Computed values

[PBE] orthorhombic Cd3 Ni1 S4 (Amm2, orthorhombic): electronic DOS in a window of about ±0.2 eV centered on the Fermi energy = 0.382 states/eV per atom, degree of spin polarisation around EF = -67.77 %, maximum atom-resolved spin moment = 1.257 μ_B
[r²SCAN] Ni3Pd (Fm-3m), at 2 GPa: net spin moment = 0.60 μB/atom; vs lab value: Ni0.75Pd0.25 (alloy, Fm-3m) at ambient pressure: saturation moment per atom 0.59 μB